First-principles data

At the DFT (LDA) level, TaGa3 [I4/mmm] (remark: without LO-TO splitting) shows an ω_max(Γ) of 232 cm-1.

At the DFT-PBEsol level, a sheet of As2Te3 (-0.75% uniaxial strain along a shortest lattice vector) (remark: without LO-TO splitting) shows an ω_max(Γ) of 211 cm-1.

At the DFT-PBEsol level, hexagonal HfMoN₂ [#187] (+1% biaxial strain in the (0001) plane) (remark: without LO-TO splitting) shows an ω_max(Γ) of 545 cm-1.

According to vdW-DF-C09, WO3 [Pm-3m] (-3% uniaxial strain along [110], other dimensions held) (remark: without LO-TO splitting) has an ω_max(Γ) of 694 cm-1.

According to WC, rhombohedral TaZrSi₂ [#166] (remark: without LO-TO splitting) has an ω_max(Γ) of 372 cm-1.

According to DFT-r2SCAN, cubic Rb₂PtI₆ [#225] (+1.5% biaxial strain in the (001) plane) (remark: without LO-TO splitting) has an ω_max(Γ) of 178 cm-1.

According to SevenNet-0 (machine-learned potential), trigonal HfWN₂ [#156] (remark: without LO-TO splitting) has an ω_max(Γ) of 755 cm-1.

According to DFT-r2SCAN, tetragonal KMgAs [#129] (remark: without LO-TO splitting) has an ω_max(Γ) of 302 cm-1.

At the DFT-PBEsol level, PbGe3 [Cm] (remark: without LO-TO splitting) shows an ω_max(Γ) of 256 cm-1.

According to MACE-MPA-0 (machine-learned potential), tetragonal Sn₄ZnSe₅ [#139] (remark: without LO-TO splitting) has an ω_max(Γ) of 214 cm-1.

According to SevenNet-0 (machine-learned potential), MoWO6 [P4mm] (-0.8% biaxial strain in the (001) plane) (remark: without LO-TO splitting) has an ω_max(Γ) of 964 cm-1.

According to DFT (LDA), L12 LaSn₃ (+1.5% uniaxial strain along [001]) (remark: without LO-TO splitting) has an ω_max(Γ) of 149 cm-1.

At the PET-OMat-S+D3(BJ) (machine-learned potential) level, rhombohedral Sb₂Te₃ [#166] (-1% biaxial strain in the (0001) plane) (remark: without LO-TO splitting) shows an ω_max(Γ) of 166 cm-1. Experimentally, unstrained Sb2Te3 (R-3m) has a highest zone-centre phonon of 166.4 cm⁻¹ (Raman).

According to DFT-r2SCAN, HfN [P63/mmc] (+1.6% uniaxial strain along [0001]) (remark: without LO-TO splitting) has an ω_max(Γ) of 624 cm-1.

According to PET-MAD-S 1.6 (machine-learned potential), orthorhombic TiWSn₄ [#43] (remark: without LO-TO splitting) has an ω_max(Γ) of 264 cm-1.

At the EAM (force field) level, orthorhombic Fe₄PtPdNi₂ [#25] (remark: without LO-TO splitting) shows an ω_max(Γ) of 266 cm-1.